Al2CoNi2FeMn2 (No. 115), constrained to the Mn2FeIr2CoAl2 lattice by PET-OMat-S (machine-learned potential) → elastic constant C44 102.1 GPa, Poisson's ratio (Hill average) 0.240, longitudinal speed of sound in a polycrystal 5.634 km/s, transverse speed of sound in a polycrystal 3.297 km/s, elastic Debye temperature 465.9 K
RuIrMnTi (No. 216) by PBEsol+DMFT → largest lasting moment of a d shell in the paramagnet 3.690 μB, largest instantaneous moment of a d shell 3.840 μB
Ba3Sc2Cu2O5S2 (I4/mmm), +1% biaxial strain in the (110) plane by r2SCAN → hole mass (harmonic mean over directions) 1.287 m_e, energy relative to the unstrained cell 1.585 meV/atom, mean in-plane stress, positive in tension 1.723 GPa
CH2As4 (P1) by rev-vdW-DF2 → lowest optical phonon at the zone centre (negative if imaginary) 39.65 cm⁻¹
In2Al2NPAs2 (No. 39) by r2SCAN → energy relative to the Pmm2 order -44.90 meV/atom
Mo2InC (P63/mmc) by PET-OMat-S (machine-learned potential) → volume 15 Å³ per atom
Cd3MgS2Te2 (R3m) by r2SCAN+rVV10 → mean electron mass 0.14 electron masses
CaMgNiGa2 (P4/mmm), at 1.5 GPa by HSE06 → density of states within about 0.2 eV of the Fermi level 0.340 states/eV per atom
Al2SSeTe (No. 1) by PBEsol (remark: doubtful: it relaxed to a cell whose proportions differ from the given one's by over 8%) → onset of strong absorption (10 per μm) 2.862 eV, reflectance at 589 nm 25.38 %, refractive index at 589 nm 3.030, extinction coefficient at 589 nm 0.032, refractive index at 193 nm 1.748, extinction coefficient at 193 nm 2.395
Cd3STe2 (No. 44), constrained to the Hg3STe2 lattice by LDA → calculated band gap 0.3 eV
C2H5O3Re (No. 14), under 6 GPa by r2SCAN+D3(BJ) → volume 8 Å³ per atom [observed: C2H5O3Re (P21/c) at ambient pressure: volume 11.16 Å³/atom (150 K, diffraction)]
Ga2ZnGeN4 (No. 121) by PET-OMat-S (machine-learned potential) → bulk modulus 163 GPa
GaBa5 (No. 123) by r2SCAN → elastic constant C33 14.93 GPa, elastic constant C44 6.02 GPa, Poisson's ratio (Hill average) 0.289, longitudinal speed of sound in a polycrystal 2.153 km/s, transverse speed of sound in a polycrystal 1.174 km/s, elastic Debye temperature 102.8 K
Ti2Sr2Sb2OF2 (No. 139), +1.5% isotropic strain within the (001) plane by PBEsol+U → density of states within about 0.2 eV of the Fermi level 0.393 states/eV per atom
GdAu2Pb (Fm-3m) by PET-OMat-S (machine-learned potential) → shear modulus (Hill average) 15.41 GPa, Young's modulus (Hill average) 43.38 GPa, elastic constant C11 84.01 GPa, elastic constant C12 75.37 GPa, elastic constant C44 33.40 GPa, Poisson's ratio (Hill average) 0.408
Au4NbCa3 (No. 123) by PET-MAD-S 1.6 (machine-learned potential) → lowest optical phonon at the zone centre (negative if imaginary) 34.39 cm⁻¹